DFT results

Q: What does GGA-PBEsol give for Mg$_{2}$BiAsO$_{6}$ (Cmcm, no. 63)?
A: The average volume per atom is 13 Å³ per atom.

Q: What does SevenNet-l3i5 (machine-learned potential) give for Y$_{6}$Ge$_{3}$Se$_{2}$S (C2/m, no. 12)?
A: The average volume per atom is 25 Å³ per atom.

Q: What does DFT-LDA give for argutite (germania) (+2% uniaxial deformation along [110])?
A: The average volume per atom is 9 Å³ per atom.
Experiment gives unstrained GeO2 (P42/mnm) a volume of 9.22 Å³/atom (diffraction).

Task: estimate the r2SCAN meta-GGA result for AuCrO2 (P63/mmc) (remark: not the ground state).
Answer: average volume per atom 12 Å³ per atom

Q: What does optB88-vdW give for TaRu$_{2}$RhAl$_{2}$ (P4mm, no. 99)?
A: The average volume per atom is 14 Å³ per atom.

Task: estimate the TPSS result for RhAl$_{3}$ (Cmcm, no. 63).
Answer: average volume per atom 15 Å³ per atom

Task: estimate the r2SCAN meta-GGA result for Na$_{3}$WO$_{3}$F$_{3}$ (R3, no. 146) (+2.4% uniaxial deformation along [0001]).
Answer: average volume per atom 13 Å³ per atom

Task: estimate the DFT-LDA result for WSSe (R3m, no. 160) (biaxially strained by +1% in the (0001) plane).
Answer: average volume per atom 18 Å³ per atom

Q: What does rMS-RPBEl give for Ga$_{2}$Al$_{3}$N$_{5}$ (R3m, no. 160)?
A: The average volume per atom is 11 Å³ per atom.

Task: estimate the SevenNet-l3i5 (machine-learned potential) result for PNO (P3$_{2}$, no. 145).
Answer: average volume per atom 12 Å³ per atom

Q: What does MS-PBEl give for ZrTi2N (C2/m)?
A: The average volume per atom is 15 Å³ per atom.

Task: estimate the PET-MAD-S 1.6 (machine-learned potential) result for Ca2BrF3 (Pn-3m).
Answer: average volume per atom 18 Å³ per atom

Q: What does PET-OMat-S (machine-learned potential) give for Ca$_{4}$NAsTe (Cmcm, no. 63)?
A: The average volume per atom is 25 Å³ per atom.

Q: What does PET-OMAD-S (machine-learned potential) give for Li2PdH6 (Fm-3m)?
A: The average volume per atom is 8 Å³ per atom.

Q: What does r2SCAN+rVV10 give for Ba2YTaO6 (I4/m)?
A: The average volume per atom is 15 Å³ per atom.

Q: What does r2SCAN meta-GGA give for Au$_{2}$CoSnS$_{4}$ (I-42m, no. 121)?
A: The average volume per atom is 21 Å³ per atom.